Computed values

| compound | space group | functional | DOS near E$_{F}$ (about ±0.4 eV) [states/eV per atom] | largest atomic spin magnetic moment [μ_B] | experiment |
|---|---|---|---|---|---|
| AlCo$_{2}$Fe | Fm$\bar{3}$m | PBEsol | 0.448 | 2.693 | CoFe0.5Al0.5 (Pm-3m): ordered moment = 2.68 μB (film, 10 nm, for Fe, 300 K, XMCD sum rules) |